Simulation summary

[PBEsol] Ru3Ge7 (space group Im-3m): formation energy per atom = -0.26 eV atom⁻¹
[HSE06] tetragonal Al₂GeTe (space group #122): theoretical smallest valence-to-conduction band separation at the same k-point = 1.61 eV
[r2SCAN] orthorhombic AsBePSn (space group #24), temperature: 300: lattice thermal conductivity along the c axis at 300 K (BTE, r2SCAN) = 22.89 W/m·K
[r2SCAN] monoclinic LuMoO₄ (space group #15): maximum local magnetic moment = 0.46 μ_B, spontaneous magnetization = 0.00 T, energy advantage of parallel spin alignment over the best alternative arrangement = -2 meV per magnetic atom
[an optimally tuned hybrid (PBE-based, with a spin-orbit correction)] rhombohedral Bi₂CaSe₄ (space group #166): theoretical band gap indirectness (E_dir − E_g) from the optimally tuned hybrid = 0.00 eV
[r2SCAN] orthorhombic CuHfMnS₄ (space group #74): bulk elastic modulus = 81 GPa
[phonons alone in PBEsol, at 300 K] orthorhombic GeOTi₃ (space group #63): 300 K mean free path of conduction electrons = 3.8 nm
[r2SCAN] Ca3(BO3)2 (space group R-3c): electronic contribution to the dielectric constant = 3.01, frequency of the lowest-lying optic mode at the zone centre = 78 cm⁻¹, max. Gamma-point phonon frequency (incl. LO/TO splitting) = 1370 cm⁻¹
[r2SCAN] trigonal Be₂MgN₂ (space group #164): lattice thermal conductivity κ_a at 300 K from r2SCAN BTE calculations = 47.03 W/m·K, r2SCAN lattice thermal conductivity κ_L in the b direction at 300 K from the phonon Boltzmann equation = 47.03 W/m·K, lattice thermal conductivity along the c axis at 300 K (BTE, r2SCAN) = 27.34 W/m·K, phonon mean free path at which the normalized cumulative κ_L reaches 0.5 (BTE with r2SCAN, T = 300 K) = 39.3 nm, directionally averaged lattice thermal conductivity κ_l at 300 K for a monoisotopic composition (Peierls–Boltzmann equation, r2SCAN) = 42.49 W/m·K, four-phonon scattering rate of heat-carrying phonons normalized to their total rate at 300 K (Boltzmann equation, r2SCAN functional) = 4.0 %
[Meep, on r2SCAN] tetragonal BaBiLa (space group #139): extinction ratio of the wire grid at 193 nm = 10.6 dB, TM transmittance of the wire-grid polarizer at 193 nm = 25 %
[r2SCAN] Ruddlesden-Popper strontium orthotitanate (space group #139): wavenumber of the strongest IR band = 135 cm⁻¹, integrated molar absorption coefficient of the strongest IR line = 4283 km/mol per formula unit, volume-normalised total infrared band strength = 104.62 km/mol per Å³, strength of the most intense infrared absorption line normalised to the summed strength of all lines = 43 %, ω_max(Γ) without LO-TO splitting = 565 cm⁻¹ [experimental value: highest zone-centre phonon 578 cm⁻¹ (powder, Raman)]
[r2SCAN+rVV10] rhombohedral AsGaSZn (space group #160), temperature: 700: maximum directional lattice thermal conductivity at 700 K from the Boltzmann transport equation with r2SCAN = 8.28 W/m·K, directionally averaged lattice thermal conductivity κ_l at 700 K for a monoisotopic composition (Peierls–Boltzmann equation, r2SCAN) = 8.23 W/m·K, four-phonon scattering rate of heat-carrying phonons normalized to their total rate at 700 K (Boltzmann equation, r2SCAN functional) = 21.0 %, phonon mean free path at which the normalized cumulative κ_L reaches 0.5 (BTE with r2SCAN, T = 700 K) = 75.3 nm, lattice thermal conductivity κ_a at 700 K from r2SCAN BTE calculations = 8.28 W/m·K, r2SCAN lattice thermal conductivity κ_L in the b direction at 700 K from the phonon Boltzmann equation = 8.28 W/m·K
[an independent-particle absorption spectrum (r2SCAN, shifted to HSE06's gap)] monoclinic aluminum niobate (space group #12), gap: HSE06, wavelength: 589, thickness: 500: theoretical blueshift of the optical absorption onset from the electronic band gap = 0.25 eV, real refractive index (589 nm) = 2.01, birefringence value (Δn) at λ = 589 nm = 0.080
[HSE06] monoclinic Be₂Se₃Zn (space group #9): theoretical VBM–CBM gap = 3.53 eV
[r2SCAN+rVV10] Sc9Mg3O2 (space group P-3m1) (remark: the magnetic order is undecided): maximum local magnetic moment = 0.03 μ_B, spontaneous magnetization = 0.02 T, Fermi-level spin polarization magnitude = 11 %, energy advantage of parallel spin alignment over the best alternative arrangement = 0.0 meV per magnetic atom
[r2SCAN] orthorhombic barium orthosilicate (space group #62): absolute ratio of negative- to positive-Grüneisen mode contributions to thermal expansion at 300 K, calculated with r²SCAN = 0.00 %, r2SCAN full-QHA average linear CTE at 300 K = 16.1 ppm/K, r2SCAN mismatch in average coefficient of linear thermal expansion over 300–1000 K against a target of 5 × 10⁻⁶/K = 10.47 ppm/K
[r2SCAN] LaAsO4 (space group I41/a): high-frequency dielectric constant ε_∞ (r2SCAN) = 3.74
[HSE06+D3] (CH3NH3)2HgI4 (space group Cmce): net magnetic moment μ = 0.00 μB/atom
[r2SCAN+rVV10] Sb2OSeS (space group C2/m), (100) surface: surface formation energy = 0.21 J/m²
[r2SCAN+rVV10] tetragonal Ca₂CdHgS₄ (space group #121): net magnetic moment μ = 0.00 μB/atom
[r2SCANh] tetragonal Cu₂GeMgTe₄ (space group #121): formation energy per atom = -0.39 eV atom⁻¹
[r2SCAN] Fe8C (space group I4/mmm), (001) surface: surface formation energy = 2.43 J/m²
[phonons at Γ and the response to a field (r2SCAN+rVV10)] RbK2Ag3P2 (space group R-3m): static dielectric constant used in AMSET = 10.8, effective POP energy = 17 meV
[r2SCAN] monoclinic palladium disulfide (PdS₂) (space group #15), (111) facet: surface formation energy = 0.79 J/m²
[r2SCAN+rVV10] tetragonal lutetium oxybromide (LuOBr) (space group #129): highest directional κ_L at 300 K (r2SCAN+vdW) = 7.78 W/m·K
[a fit to the RPA's screening (on r2SCAN's bands)] tetragonal BaHfN₂ (space group #129): inverse screening length = 1.36 Å⁻¹
[r2SCAN] Cu2ZnIn2S5 (space group Cm): static dielectric constant = 11.2
[r2SCAN+U] pseudobrookite cobalt dititanate: net magnetic moment μ = 0.00 μB/atom
[r2SCAN] rhombohedral Ca₂Cu₃O₆Sb (space group #167): crystallographic density D_x = 4.76 g/cm3, formation energy ΔE_cp relative to the most competing phases = 0 meV atom⁻¹, atomization energy per atom = 4.77 eV atom⁻¹
[r2SCAN+rVV10] BaBi2O6 (space group P-31m): formation energy per atom = -1.55 eV atom⁻¹
[HSE06] zinc silicate-IV: theoretical smallest valence-to-conduction band separation at the same k-point = 4.65 eV [experimental value: Zn2SiO4 (willemite, R-3): band gap 5.4 eV]
[r2SCAN+rVV10] monoclinic Au₂PtSn₄(101̄) (space group #12): work function φ = 4.48 eV